Calculated properties

Formula; Symmetry; Method; V/N [Å3/atom]; experiment
Sn4Li2Sb3; R-3m; PBEsol; 25.0; -
orthorhombic barium carbonate; Pnma; r2SCAN; 15.3; volume 15.22 Å³/atom (diffraction)
CdI3; Pmmn; r2SCAN+D4; 43.3; -
In2AsSeBr; Cmc21; HSE06; 33.7; -
Al5CoZr; P4/mmm; PBEsol; 15.8; -
Ga2AgSbTe2; Cmc2_1; HSE06+D3; 28.7; -
BOF (boron oxyfluoride); Pmn2_1; r2SCAN; 9.1; -
Mn2KPSe; I4mm; r2SCAN+rVV10; 22.6; -
CoScO3; R3c; r2SCAN+rVV10; 9.7; -
AuK3CsSb; Cmcm; r2SCAN; 38.4; -
Na2SO4 (sodium sulphate); C2; r2SCAN; 14.0; Na2SO4 (Cmcm): volume 12.57 Å³/atom (diffraction)
ZnZrHfN; Cmcm; r2SCAN; 15.3; -
ZnHf2B2; Cmmm; r2SCAN; 13.0; -
Pd2LaSi; Pnma; r2SCAN; 19.2; -
SrIrN; P4/mmm; rev-vdW-DF2; 18.8; -
MoCoP2; P63/mmc; r2SCAN; 13.1; -
palmierite-type strontium phosphate; -; r2SCAN+rVV10; 12.6; volume 12.76 Å³/atom (300 K, diffraction)
TaLiN2; I4_1/amd; optB86b-vdW; 10.0; -
Cs2MgCl4; Pnma; r2SCAN+rVV10; 33.2; volume 34.72 Å³/atom (diffraction)
MoNbAgO6; P-42_1m; BEEF-vdW; 13.4; -
Y2GeTe7; Pm; r2SCAN+D4; 30.9; -
PdSrAs; P6_3/mmc; r2SCAN; 23.7; -
MnHgS2; P-4m2; r2SCAN+rVV10; 23.2; -
AgReO4; I41/a; r2SCAN+rVV10; 13.5; volume 14.18 Å³/atom (297 K, diffraction)
GaSrSiH; P3m1; r2SCAN+rVV10; 18.5; volume 19.00 Å³/atom (diffraction)
NiO2 (nickel dioxide); Pnnm; r2SCAN; 8.5; -
ordered Mg0.5Cd0.5SnP2; I-42m; r2SCAN; 25.2; -
Hg3AgSbO6; R-3c; r2SCAN; 15.4; volume 15.32 Å³/atom (293 K, diffraction)
AgCNO; Cmcm; r2SCAN+rVV10; 14.3; -
ilmenite-type calcium metaplumbate; R-3; r2SCAN; 14.5; -
NaIr(HF2)2F2; C2/m; r2SCAN; 12.5; -
Sr2Li2H5Cl; P4mm; r2SCAN; 14.5; -